According to r2SCAN, BaB2S6 (Cmce) has a rate of change of the band gap with pressure of -49.2 meV/GPa, a calculated band gap volume deformation potential of 1.34 eV, a calculated slope of the minimum direct gap vs. ln(V/V0) of 1.53 eV and a hydrostatic bulk modulus of 27.1 GPa. According to r2SCAN, CuSbOS (P4/nmm) has an average QTAIM atomic volume of Cu of 11.8 Å3, an average QTAIM atomic volume of Sb of 16.6 Å3, an average QTAIM atomic volume of O of 11.7 Å3 and an average QTAIM atomic volume of S of 20.6 Å3. At the r2SCAN level, niobium pyrophosphate (Pca2_1) shows a mean atomic volume of 15 Å³ per atom. Experimentally, NbP2O7 (Pa-3) has a volume of 13.20 Å³/atom (diffraction). According to r2SCAN, SnIn2Ag3 (Cmcm) has a n(Sn 5s) per atom summed over filled states of 1.6, a DOS-weighted average of E − EF over occupied Sn 5s states of -7.03 eV, a n(Sn 5p) per atom summed over filled states of 2.7 and a DOS-weighted average of E − EF over occupied Sn 5p states of -3.02 eV. According to HSE06, Na5CuO4 (P4/nmm) has a calculated energy band gap of 2.1 eV. According to r²SCAN+U, HfFeSr2O6 (P4/mmm) has a lightness (L*) of 46, an a* coordinate in CIELAB color space of 1, a b* value of -12 and a C* (CIELAB color) of 12. At the r2SCAN level, CoNa3O2 (P4_2/mnm) shows a m*_DOS (electrons) of 1.4 m0, a Nc at room temperature of 4.2e+19 cm⁻³, a gap to the next-higher conduction band in the same spin channel of 0.25 eV, a m*_DOS,h of 33 m0, a 300 K effective density of valence-band states NV of 4.8e+21 cm⁻³ and a ΔE to next VB (same spin) of 0.00 eV. At the r²SCAN+rVV10 level, NiNb2Se5 (Cmcm) shows a lightness (L*) of 69, an a* coordinate in CIELAB color space of 2, a b* value of 2 and a C* (CIELAB color) of 2.